formula; space group; theory; band gap with spin-orbit coupling in r2SCAN [eV]; observed
AlSb3O6; Cmc21; r2SCAN with spin-orbit coupling; 3.37; -
orthorhombic Mg₂CdSe₃; Cmc2₁, #36; r2SCAN with spin-orbit coupling; 2.49; -
Cd4Te3Se; Pmm2; r2SCAN with spin-orbit coupling; 0.82; -
1T-ZrSe₂; P3̄m1, #164; r2SCAN with spin-orbit coupling; 0.56; band gap 1.2 eV (1T)
tetragonal ordered CdTe₀.₂₅Se₀.₇₅; I4̄2m, #121; r2SCAN with spin-orbit coupling; 0.89; -
tetragonal LiCuIn₂Te₄; I4̄, #82; r2SCAN with spin-orbit coupling; 1.08; -